Calculated properties

When monoclinic LiH₄PCO₃ (space group #14) (-1.2% uniaxial deformation along [010]) is calculated with r²SCAN+D3(BJ)-ATM, the cell volume per atom is 9.7 A^3/atom. Experimentally, unstrained LiH4PCO3 (P21/c) has a volume of 9.95 Å³/atom (85 K, diffraction).
We ran r²SCAN on orthorhombic ordered Ba₀.₅Sr₀.₅MgIn₃ (space group #21) (-1.5% (001) biaxial strain) and found that its average DOS within approximately ±0.2 eV of the Fermi level is 0.286 states/eV per atom, its E(ε) − E(0) is 3.611 meV atom⁻¹ and its average in-plane normal stress (+ tensile, − compressive) is -1.403 GPa.
We ran HSE06 on tetragonal ordered AlP₀.₅As₀.₅ (space group #122) and found that its cell volume per atom is 21.6 A^3/atom.
When orthorhombic ZrS₃ (space group #63) is calculated with optB86b-vdW, the conduction-band effective mass is 0.74 mₑ.
We ran HSE06 on orthorhombic Ti₅Cu₆Al (space group #71) (+1.6% (010) biaxial strain) and found that its calculated bandgap energy is 0.00 eV.
We ran PBEsol+DMFT on tetragonal NaMoIn₂F₆ (space group #123) (P4/mmm chemical order, 67% hetero-pairs) and found that its largest long-lived d-shell local moment in the paramagnetic state is 2.857 μB and its maximum instantaneous local moment of a d shell is 2.954 μB.
We ran WC on orthorhombic Ta₅Sb (space group #65) and found that its average DOS within approximately ±0.2 eV of the Fermi level is 0.752 states/eV per atom.
We ran HSE06 on hexagonal CaCu₂Al (space group #194) and found that its average DOS within approximately ±0.2 eV of the Fermi level is 0.332 states/eV per atom.
We ran PBEsol on cubic LiVRhTl (space group #216) and found that its K_0 is 141 GPa.
When tetragonal CsTl₂OCl (space group #127) is calculated with LDA, the E_form is -1.21 eV/atom.
We ran r²SCAN on tetragonal ordered SrZr₀.₇₅Ti₀.₂₅O₃ (space group #123) (at a pressure of 2 GPa) and found that its calculated bandgap energy is 2.30 eV.
When trigonal Ce₂AgAuSi₂ (space group #156) (-1.5% uniaxial deformation along [1-100]) is calculated with PBEsol (remark: doubtful: the average over energy may be far from the value at the Fermi level itself, and can even change the other way), the average DOS within approximately ±0.2 eV of the Fermi level is 2.938 states/eV per atom.
When CoF2 (space group Pa-3) (spins up-up-down-down) is calculated with LDA, the magnetic moment per atom is 0.00 μ_B/atom.
When monoclinic Al₈C₂S₇O (space group #8) (+0.75% (010) biaxial strain) is calculated with MS-PBEl, the cell volume per atom is 19.2 A^3/atom.
When HfCuIn (space group P-62m) (+1.5% biaxial strain in the (0001) plane) is calculated with r²SCAN, the cell volume per atom is 18.2 A^3/atom.
We ran PET-OMAD-S (machine-learned potential) on Sn2Ge2SeTe3 (space group Cmmm) and found that its arithmetic mean of the Voigt and Reuss shear moduli is 26.21 GPa, its Hill Young's modulus E_H is 67.10 GPa, its Hill-averaged Poisson ratio is 0.280, its speed of sound (longitudinal, polycrystalline) is 3.651 km/s, its transverse wave speed c_T in a polycrystalline solid is 2.018 km/s and its Debye characteristic temperature from elastic data is 222.5 K.
When tetragonal PbTa₇O₉ (space group #123) is calculated with PBEsol, the second-order elastic constant C33 is 378.0 GPa, the second-order elastic constant C44 is 81.13 GPa, the Hill-averaged Poisson ratio is 0.277, the speed of sound (longitudinal, polycrystalline) is 5.622 km/s, the transverse wave speed c_T in a polycrystalline solid is 3.123 km/s and the Debye characteristic temperature from elastic data is 445.5 K.
When Co3Sn2Pd2Ni (space group P-4m2) is calculated with r²SCAN, the E_form is -0.03 eV/atom.
When monoclinic ordered GeS₀.₂₅Se₀.₇₅ (space group #6) (-2% uniaxial deformation along [010]) is calculated with LDA (remark: doubtful: it relaxed to a cell whose proportions differ from the given one's by over 8%), the calculated bandgap energy is 0.49 eV. In experiments on GeS0.25Se0.75 (alloy, Pnma), the band gap is 1.27 eV (nanostructure, diffuse reflectance).
When monoclinic Sn₇S₂Se₂Te₃ (space group #12) is calculated with PET-OMat-S (machine-learned potential), the arithmetic mean of the Voigt and Reuss shear moduli is 20.20 GPa, the Hill Young's modulus E_H is 51.80 GPa, the Hill-averaged Poisson ratio is 0.282, the speed of sound (longitudinal, polycrystalline) is 3.372 km/s, the transverse wave speed c_T in a polycrystalline solid is 1.858 km/s and the Debye characteristic temperature from elastic data is 200.4 K.
When hexagonal CsTmS₂ (space group #194) is calculated with PBEsol, the cell volume per atom is 27.5 A^3/atom.
When natrochalcite-type RbH₃Cu₂S₂O₁₀ is calculated with r²SCAN (remark: not the ground state; doubtful), the conduction-band effective mass is 9.32 mₑ.
When cubic Cs₂GeF₆ (space group #225) is calculated with HSE06, the calculated minimum direct band gap is 8.751 eV.
We ran HSE06 on tetragonal Zr₂Ti₂BiSb (space group #107) and found that its second-order elastic constant C33 is 179.1 GPa, its second-order elastic constant C44 is 34.42 GPa, its Hill-averaged Poisson ratio is 0.330, its speed of sound (longitudinal, polycrystalline) is 4.747 km/s, its transverse wave speed c_T in a polycrystalline solid is 2.389 km/s and its Debye characteristic temperature from elastic data is 289.6 K.